Simulation summary

## Cu2SnS3 [Cmc21]
r²SCAN results
V/N: 20.0 Å3/atom
experimental value: Cu2SnS3 (Cc): volume = 20.11 Å³/atom (diffraction)